{"compound": "Dy5BS4", "space_group": "I4/m", "method": "the Hubbard-I limit (on PBEsol, with multiplets scaled to measurement)", "valence state of the f-block ion (Hubbard-I limit)": 3, "VB → f electron transfer energy in the Hubbard-I limit [eV]": 2.6}
{"compound": "ZnSnSbP", "space_group": "Cc", "method": "r2SCAN+rVV10", "V/N [A^3/atom]": 26.3}
{"compound": "Cd2ZnTe3", "space_group": "Cc", "method": "hybrid DFT (HSE06)", "theoretical band-gap energy [eV]": 1.76}
{"compound": "BaRuO4", "space_group": "P21/c", "method": "DFT (r2SCAN)", "total magnetic moment per atom [μ_B/atom]": 0.00}
{"compound": "Cr2Rh3", "space_group": "Cmcm", "method": "DFT (r2SCAN)", "rigidity modulus [GPa]": 104, "tensile modulus [GPa]": 264}
{"compound": "CaSnF6", "space_group": "Fm-3m", "method": "DFT (r2SCAN)", "formation enthalpy [eV per atom]": -3.32}
{"compound": "Ti2NbZn", "space_group": "P4/mmm", "method": "DFT (r2SCAN)", "compression modulus [GPa]": 110}
{"compound": "YPt2Si2", "space_group": "P4/nmm", "method": "the RPA on the bulk modulus (on r2SCAN's orbitals)", "bulk modulus in the random-phase approximation [GPa]": 168}
{"compound": "(100) Hg2ZnS3 surface", "space_group": "Cmc21", "method": "r2SCAN+rVV10", "surface energy σ [J m⁻²]": 0.36}
{"compound": "ErCr4Al8", "space_group": "I4/mmm", "method": "DFT (PBEsol)", "remark": "4f moments left out", "total magnetic moment per atom [μ_B/atom]": 0.00}
{"compound": "L12 Ti3Al", "space_group": "Pm-3m", "method": "DFT (r2SCAN)", "first-step gravimetric H2 capacity [%]": 0.59}
{"compound": "(311) Sc5Se2 surface", "space_group": "C2/c", "method": "DFT (r2SCAN)", "work function Φ [eV]": 3.25}
{"compound": "ZrNiAl", "space_group": "P-62m", "method": "DFT (r2SCAN)", "formation enthalpy [eV per atom]": -0.68}
{"compound": "BI3", "space_group": "P63/m", "method": "rev-vdW-DF2", "mass density [g/cm3]": 4.31, "observed": "density = 3.96 g/cm³ (298 K)"}
{"compound": "Sr2NiNbO6", "space_group": "Fm-3m", "method": "DFT (r2SCAN)", "V/N [A^3/atom]": 12.0}
{"compound": "spinel MgRh2O4", "method": "DFT (r2SCAN)", "formation enthalpy [eV per atom]": -1.50}
{"compound": "PbBiSe2Br", "space_group": "C2/m", "method": "hybrid DFT (HSE06)", "theoretical band-gap energy [eV]": 1.54}
{"compound": "TiAg3", "space_group": "P4/nmm", "method": "the RPA on the volume (on r2SCAN's orbitals)", "RPA equilibrium volume [A^3/atom]": 17.08}
{"compound": "Sc3MgC4", "space_group": "Immm", "method": "the RPA on formation and cohesion (on r2SCAN's orbitals)", "ACFDT-RPA formation energy [eV per atom]": -0.43, "cohesive energy E_coh from ACFDT-RPA [eV per atom]": 5.63}
{"compound": "Zn2Mn3O8", "space_group": "P63mc", "method": "hybrid DFT (HSE06)", "theoretical band-gap energy [eV]": 2.98}
{"compound": "LaRh3B2", "space_group": "P6/mmm", "system": "compare: mixture", "method": "RPBE against the same mixture relaxed again", "RPBE formation energy with respect to the mixture of competing phases [meV atom⁻¹]": 21}
{"compound": "scheelite-type LiScF4", "method": "diffusion Monte Carlo on cohesion (with LDA's fixed nodes)", "cohesive energy E_coh from diffusion quantum Monte Carlo [eV per atom]": 5.445}
{"compound": "GaAsS3", "space_group": "Cmc21", "method": "G0W0 with spin-orbit coupling", "theoretical band-gap energy [eV]": 1.43}
{"compound": "Pd4AgTe", "space_group": "P21/m", "method": "r2SCAN+rVV10", "compression modulus [GPa]": 121}